DFT results

LiCrS2 (C2/m) by MACE-MPA-0 (machine-learned potential) → volume 16.0 Å³ per atom; vs experiment: LiCrS2 (P-3m1): volume = 15.57 Å³/atom (diffraction)
antiperovskite Li3OCl by SevenNet-0 (machine-learned potential) (remark: without LO-TO splitting) → highest zone-center phonon 529 cm⁻¹
NbNi9Al2 (P4/mmm), +1.5% uniaxial strain along [100] by optB88-vdW → energy relative to the unstrained cell 1.320 meV/atom, uniaxial stress, positive in tension 2.256 GPa
Sn5Ge3O8 (Cm) by HSE06 → calculated band gap 1.37 eV
PbCd2SeTe2 (Imm2) by SevenNet-0 (machine-learned potential) → shear modulus (Hill average) 6.30 GPa, Young's modulus (Hill average) 17.76 GPa, Poisson's ratio (Hill average) 0.410, longitudinal speed of sound in a polycrystal 2.705 km/s, transverse speed of sound in a polycrystal 1.056 km/s, elastic Debye temperature 106.4 K
B2 PdAl (Pm-3m) by SevenNet-l3i5 (machine-learned potential) → elastic constant C11 147.6 GPa, elastic constant C12 158.7 GPa, elastic constant C44 38.62 GPa
LiAlI4 (I41md) by PBE0@PBE → calculated band gap 2.89 eV
InGa5AlSb7 (R3m), +2.4% biaxial strain in the (10-10) plane, other dimensions held by PBE → energy relative to the unstrained cell 10.79 meV/atom, mean in-plane stress, positive in tension 2.289 GPa